Task: estimate the vdW-DF2 result for the (100) surface plane of monoclinic Fe1 Mn1 Si2 in P21 (film thickness 13.3 Å).
Answer: average DOS within approximately ±0.2 eV of the Fermi level 0.704 states/eV per atom, electron spin polarization in an energy window around E_F -44.18 % and highest spin moment of any atom 2.814 μ_B

Task: estimate the HSE06 result for the (0001) surface plane of rhombohedral Al6 Ni1 in R-3 (film thickness 11.2 Å).
Answer: computed band gap 0.0 eV

Task: estimate the HSE06 result for Y3IrO7 in Cmcm (remark: doubtful: it includes the strain energy of another functional's geometry).
Answer: E_f -2.8 eV/atom

Q: What does r2SCAN give for Cd4AsSe2I in I-4?
A: The hole eff. mass (directional harmonic avg.) is 0.229 m_0.

Q: What does LDA give for the (100) surface of ZrNi2Cu in I4/mmm (3.8 Å film)?
A: The average DOS within approximately ±0.2 eV of the Fermi level is 1.127 states/eV per atom.

Q: What does LDA give for the (110) surface plane of tetragonal Al3 Sc5 in P4/mmm (film thickness 11.0 Å)?
A: The average DOS within approximately ±0.2 eV of the Fermi level is 1.196 states/eV per atom.

Task: estimate the HSE06+D3 result for lithium at the silver position (Li(Ag)) in monoclinic Ag1 C1 N1 O1 in P21/m (with 12.5% lithium).
Answer: computed largest energy gap near the Fermi level 4.536 eV and computed E_LUMO − E_HOMO 4.536 eV

Q: What does BEEF-vdW give for a neutral vacancy on the aluminum sublattice (V(Al)) (13-fold site) in orthorhombic Al3 Co1 in Cmcm (supercell of 24 atoms, under cobalt-rich conditions) (remark: doubtful: it includes the strain energy of another functional's geometry)?
A: The formation energy is 1.2 eV.

Task: estimate the BEEF-vdW result for aluminum at the tin position (Al(Sn)) (9-fold site) in tetragonal La10 O3 Sn4 in I4/mmm (substituted fraction x = 1/8) (remark: doubtful: it includes the strain energy of another functional's geometry).
Answer: substitutional energy 1.2 eV

Q: What does r²SCAN+rVV10 give for In5GaP3As3 in Pm?
A: The computed largest energy gap near the Fermi level is 0.476 eV and the computed E_LUMO − E_HOMO is 0.476 eV.

Q: What does r2SCAN give for the (100) surface plane of orthorhombic C1 Ge9 in Imm2 (film thickness 3.8 Å)?
A: The γ_surf is 0.8 J m-2.

Q: What does PBEsol give for a neutral vacancy on the hydrogen sublattice (V(H)) in trigonal Ba2 H2 Se1 in P-3m1 (cell size N_atoms = 30)?
A: The computed largest energy gap near the Fermi level is 1.816 eV and the computed E_LUMO − E_HOMO is 0.000 eV.

Task: estimate the PBEsol result for hexagonal Ba1 O3 Pd1 in P63mc.
Answer: V/N 15 Å³ per atom

Task: estimate the r²SCAN+rVV10 result for neutral interstitial oxygen (O(i)) in trigonal Co1 Ir1 O6 Pb1 in P312 (vs. pure elements, 27 atoms/cell) (remark: doubtful: it includes the strain energy of another functional's geometry).
Answer: formation energy 1.0 eV

Q: What does HSE06 give for the (010) surface plane of monoclinic Hg3 Se2 Te1 in Cc (film thickness 20.0 Å)?
A: The computed minimum direct band gap is 0.509 eV.

Q: What does MS0 give for tetragonal In2 N4 Sc1 Y1 in P4mm?
A: The hole eff. mass (directional harmonic avg.) is 0.703 m_0.

Task: estimate the PBEsol result for Cu2NiAu3Ag3In6 in R3.
Answer: V/N 19 Å³ per atom

Task: estimate the HISS+SOC result for a 2D form of monoclinic Pt1 S3 Se1 Sn1 in Cm (3-layer stack) (remark: doubtful).
Answer: electron affinity χ 5.0 eV

Task: estimate the PBEsol result for tetragonal Ni2 Si2 Zr1 in I4/mmm.
Answer: average DOS within approximately ±0.4 eV of the Fermi level 0.613 states/eV per atom

Task: estimate the PBEsol+D3(BJ) result for monoclinic Cd3 S2 Se3 Zn2 in Cm.
Answer: hole eff. mass (directional harmonic avg.) 0.574 m_0

Measurements on SiSe2 (Ibam) find a volume of 28.28 Å³/atom (diffraction).
Task: estimate the r²SCAN+D3(BJ) result for tetragonal SiSe2 (silicon(IV) selenide) in P-4m2.
Answer: V/N 25 Å³ per atom

Task: estimate the PBEsol result for copper at the iron position (Cu(Fe)) in L10 NiFe in P4/mmm (substituted fraction x = 1/16).
Answer: average DOS within approximately ±0.4 eV of the Fermi level 0.815 states/eV per atom, electron spin polarization in an energy window around E_F -29.83 %, total spin moment m_s of the cell 48.73 μ_B and highest spin moment of any atom 2.677 μ_B

Q: What does r2SCAN give for sulfur at the nitrogen position (S(N)) (next to 6 Hf) in hexagonal ordered Hf0.75Zr0.25N in P-6m2 (substituted fraction x = 1/16) (remark: doubtful)?
A: The substitutional energy is 2.7 eV.

Task: estimate the r2SCAN result for a neutral magnesium-on-nickel antisite defect (Mg(Ni)) in hexagonal Mg1 Ni1 in P63/mmc (cell size N_atoms = 36).
Answer: mean radial shift ⟨Δr⟩ of the defect's first neighbours (negative if inward) 0.082 Å and maximum change in position of a host atom 0.142 Å

Q: What does r2SCAN give for a (010) thin film of Ni2 Pt1 (thickness ~11 Å, Fe replacing the outermost Ni atoms)?
A: The WF is 5.1 eV.

Q: What does PBEsol give for tetragonal Ag3 K4 Li1 Se4 in I-42m (remark: doubtful)?
A: The average high-frequency dielectric constant is 6.037 and the long-wavelength refractive index n_∞ averaged over polarisation directions is 2.457.

Task: estimate the HISS result for the (10-10) surface plane of ZrNiAl-type LaPdSn (film thickness 19.7 Å).
Answer: computed band gap 0.0 eV

Q: What does HSE06 give for monoclinic Ba1 Pt4 Sr3 Te4 in C2/m?
A: The V/N is 27 Å³ per atom.

Task: estimate the r2SCAN result for the (11-20) surface plane of hexagonal B4 Ca1 Nb1 in P6/mmm (film thickness 4.6 Å).
Answer: γ_surf 2.5 J m-2

Task: estimate the SOGGA result for chlorine at the oxygen position (Cl(O)) in orthorhombic La5 O1 Sn3 in Fmmm (substituted fraction x = 1/4).
Answer: average DOS within approximately ±0.4 eV of the Fermi level 0.895 states/eV per atom

Q: What does HSE06 give for neutral boron in an interstitial position (B(i)) in cubic K2 O6 Ru1 Ti1 in Fm-3m (cell size N_atoms = 40)?
A: The average DOS within approximately ±0.4 eV of the Fermi level is 0.236 states/eV per atom.

Q: What does HSE06 give for the (100) surface of BeCd4Te5 in Imm2 (4.4 Å film)?
A: The avg. NN distance r_NN is 2.605 Å, the slab thickness d between the centres of the outermost atoms is 3.023 Å and the minimum interatomic distance is 2.349 Å.